Computed values

Formula & Space group & Case & expt. & Theory & Remark & Highest zone-center phonon frequency [cm-1] \\
\hline
AlInGaZr & Pmmm & - & - & PET-MAD-S 1.6 (machine-learned potential) & doubtful: it relaxed to a cell whose proportions differ from the given one's by over 8%; without LO-TO splitting & 281 \\
anhydrous copper nitroprusside (CuFeC$_{5}$N$_{6}$O) & - & biaxially strained by -1.2% in the (001) plane & - & HSE06 & without LO-TO splitting & 2359 \\
AsTe$_{2}$ & C2/m & - & - & LDA & without LO-TO splitting & 202 \\
ZnTaTi$_{2}$ & P4/mmm & - & - & r²SCAN & without LO-TO splitting & 249 \\
AlGa$_{3}$PAs$_{3}$ & R3m & at 6 GPa & - & GFN1-xTB (tight binding) & without LO-TO splitting & 386 \\
CoCuSn2 & I-4m2 & - & - & HSE06 & doubtful: the run may have ended in a false, metastable or unconverged electronic or spin state; without LO-TO splitting & 158 \\
HfO2 & Pmn21 & +3.38% shear strain between [100] and [010] & unstrained HfO2 (P21/c): highest zone-centre phonon 773 cm⁻¹ (Raman scattering) & PBEsol & without LO-TO splitting & 682 \\
HfZnO$_{3}$ & R3c & - & - & MACE-MPA-0+D3(BJ) (machine-learned potential) & without LO-TO splitting & 747 \\
LaPtSbO6 & P312 & -0.8% biaxial strain in the (0001) plane & - & r²SCAN & without LO-TO splitting & 683 \\
SnAuSb$_{2}$ & Cmmm & at 2 GPa & - & r²SCAN & without LO-TO splitting & 137 \\
InCu$_{2}$Au$_{3}$ & P$\bar{6}$m2 & - & - & PET-OMat-S (machine-learned potential) & without LO-TO splitting & 208 \\
Hg$_{3}$S$_{2}$Te & I$\bar{4}$m2 & - & - & Stillinger-Weber (force field) & without LO-TO splitting & 341 \\